First-principles data

formula & symmetry & case & functional & remark & result & experiment \\
\hline
Au$_{2}$CuSn & Fm-3m & at 6 GPa & r²SCAN & - & lowest zone-center optical phonon frequency (negative if imaginary) 87.57 cm^-1 & - \\
Sc$_{4}$AuAg$_{2}$Al & R-3m & on the lattice of Sc4AuAg2In & PBEsol & - & near-Fermi-level density of states (DOS, window half-width ≈ 0.2 eV) 0.859 states/eV per atom; modulus of rigidity (Hill average) 32.71 GPa; isotropic Young's modulus in the Voigt–Reuss–Hill (VRH) scheme 86.74 GPa; elastic stiffness c11 137.4 GPa; elastic stiffness c12 63.27 GPa; elastic stiffness c13 47.16 GPa & - \\
Mg$_{3}$MnO$_{4}$ & Pmmm & +1.6% biaxial strain in the (010) plane & LDA+U & - & net spin moment 0.0 μ_B/atom & - \\
Nb11W & Immm & +1.5% uniaxial strain along [010] & r²SCAN & - & lattice constant a 4.584 Å; unit-cell edge length b 9.442 Å; unit cell dimension c 9.891 Å; ρ 9.354 g/cm³; mean nearest-neighbor separation 2.812 Å; min. W–1NN distance 2.802 Å & - \\
TiMnCo2 & P4/mmm & - & RPA@PBEsol & doubtful: it includes the strain energy of another functional's geometry & formation energy -0.2 eV/atom & - \\
CdSnO3 & R3c & R3 order with 100% unlike pairs & LDA & - & calculated band gap 0.7 eV & CdSnO3 (Pnma): band gap = 3.0 eV (powder) \\
Cs$_{2}$H$_{2}$SSe & P-1 & - & PBEsol & - & threshold energy for strong absorption (10 per micrometer) 3.663 eV; reflectance at 589 nm 10.65 %; index of refraction at 589 nm 1.969; optical constant k at λ = 589 nm 0.000; index of refraction at 193 nm 2.173; optical constant k at λ = 193 nm 0.735 & - \\
δ′-dititanium nitride & - & +1.2% uniaxial strain along [001] & OFR2 & - & volume 13 Å³/atom & unstrained Ti2N (I41/amd): volume = 12.58 Å³/atom (diffraction) \\